[r²SCAN] TiRh4ZnCdAl (space group P4mm), +2% uniaxial strain along [001]: a-axis lattice constant = 4.273 Å, unit-cell edge length c = 12.62 Å, calculated density = 9.573 g/cm^3, mean distance to the closest neighbouring atom = 2.636 Å, smallest first-neighbour distance of titanium = 2.623 Å, largest Ti–ligand distance in the first coordination shell = 3.272 Å
[r²SCAN+D3(BJ)] C20H16Br4InS8Se8 (space group P-1), external pressure of 1 GPa: a-axis lattice constant = 6.492 Å, lattice parameter b = 7.938 Å, unit-cell edge length c = 33.19 Å, calculated density = 3.075 g/cm^3, mean distance to the closest neighbouring atom = 1.472 Å, smallest first-neighbour distance of indium = 2.495 Å; vs expt.: C20H16Br4InS8Se8 (P-1): a = 6.726, b = 8.362, c = 33.554 Å (293.1 K, X-ray diffraction, on the paper's own axes)
[HSE06] stannite-type HgCu2SiTe4: a-axis lattice constant = 6.152 Å, unit-cell edge length c = 11.92 Å, calculated density = 6.377 g/cm^3, mean distance to the closest neighbouring atom = 2.591 Å, smallest first-neighbour distance of copper = 2.592 Å, largest Cu–ligand distance in the first coordination shell = 2.592 Å; vs expt.: a = 6.095 Å (tetragonal), density 6.551 g/cm³ (stannite, 300 K, X-ray)
[r²SCAN] AsTe (space group Fm-3m): a-axis lattice constant = 5.902 Å, calculated density = 6.544 g/cm^3, mean distance to the closest neighbouring atom = 2.951 Å